Computed values

| formula | space group | theory | result | measured |
|---|---|---|---|---|
| Ca3Ag4Si3 | Amm2, no. 38 | r²SCAN | ρ 5.18 g cm⁻³; energy relative to competing phases 92 meV per atom; E_coh 3.49 eV atom⁻¹; D(EF) 0.34 per eV per atom | - |
| AgBi2GaO5 | P21/c, no. 14 | r2SCAN+rVV10 | calculated electronic band gap 2.11 eV | - |
| ScRh3 | Pm-3m, no. 221 | r²SCAN | V/N 14.8 Å³/atom | volume = 14.93 Å³/atom (diffraction) |
| Ba2Sn | Pnma | HSE06 | calculated electronic band gap 0.36 eV | - |
| beta-beryllium oxide | - | r²SCAN | V/N 7.1 Å³/atom | volume = 6.97 Å³/atom (diffraction) |
| FeGaGe2 | P-3m1, no. 164 | r²SCAN | ρ 6.03 g cm⁻³; energy relative to competing phases 97 meV per atom; E_coh 3.78 eV atom⁻¹; D(EF) 0.22 per eV per atom | - |
| Fe5V4O15 | C2/c | r2SCAN+U | magnetic moment 0.00 μB per atom | - |
| Ca5Bi3 | P63/mcm, no. 193 | r2SCAN+rVV10 | V/N 32.0 Å³/atom | - |